## ZrTi7N4 [Amm2], neutral vacancy on the nitrogen sublattice (site 1 of 3), 24-atom cell
r2SCAN results
density of states within about 0.4 eV of the Fermi level: 0.578 states/eV per atom

## Li2PdO2 [Immm]
r2SCAN0 results
calculated widest gap near the Fermi level: 4.169 eV
calculated gap between filled and empty levels: 4.169 eV

## sillimanite (Al2SiO5), neutral vacancy on the oxygen sublattice (next to 1 Al and 1 Si), 32-atom cell
HSE06+D3(BJ) results
calculated widest gap near the Fermi level: 6.020 eV
calculated gap between filled and empty levels: 6.020 eV
experiment: undoped Al2SiO5 (Pnma): band gap 9.1 eV (single crystal, XPS valence edge plus core-level electron energy loss onset)

## TaSnSe4 [P2/m], 2D sheet, 1 layer
optB88-vdW results
cleavage energy: 0.37 J/m2

## vacancy-ordered double perovskite Rb2PtI6, neutral copper at an interstitial site, 36-atom cell
PBEsol results
largest shift of a host atom: 0.091 Å

## TaNbP2 [Imm2]
MACE-MPA-0 (machine-learned potential) results
volume: 15.5 Å³/atom

## Cd4HgTe5 [I-4], indium-on-cadmium substitution, 1 in 12
PBEsol results
calculated widest gap near the Fermi level: 0.216 eV
calculated gap between filled and empty levels: 0.000 eV
experiment: undoped Cd4HgTe5 (alloy, F-43m): band gap 1.05 eV (300 K, optical transmission)

## Na4H3F [P4/mmm], (110) surface, 7.2 Å film
HSE06@PBE results
calculated smallest direct gap: 4.397 eV